r2SCAN+U predicts that CrSb3O6 [#161] has a net magnetic moment of 0.00 μB/atom.
the RPA on formation and cohesion (on PBEsol's orbitals) gives BaPtGe [#198] a formation energy by the RPA of -0.93 eV per atom.
HSE06 predicts that LiZn2AlTe4 [#121] has a theoretical least direct gap of 2.62 eV.
r2SCAN+U gives Sr2CdUO6 [P21/c] a theoretical band gap of 2.43 eV.
r2SCAN gives GdRh3B [#221] a formation energy of -0.79 eV/atom.
r2SCAN fit to orders gives Mn3SeS2 [#63] (transition: Néel) a mean-field Néel temperature by the fit to orders of 713 K, a Curie-Weiss temperature by the fit to orders of -1090 K, a magnon bandwidth by the fit to orders of 90 meV and a magnon speed by the fit to orders of 41.0 km/s.
r2SCAN+rVV10 predicts that MnSb2S4 [#72] has a largest atomic moment of 4.15 μB, a magnetisation of 0.00 T and a lead of parallel spins over the best other order of -80 meV per magnetic atom.
Experiment gives PbSiO3 (P2/c) a bulk modulus of 52 GPa (synchrotron X-ray diffraction in a diamond anvil cell with helium). r2SCAN predicts that lead metasilicate [#221] has a bulk modulus of 228 GPa.
r2SCAN predicts that ZrCoGa5 [#123] has a bulk modulus of 120 GPa.
r2SCAN+rVV10 gives In2TeS [Cm] a net magnetic moment of 0.00 μB/atom.
r2SCAN gives sodium gallate [#33] a shear modulus of 34 GPa and a Young's modulus of 91 GPa.
r2SCAN predicts that EuPt2As2 [#129] has a volume of 19.6 Å³/atom.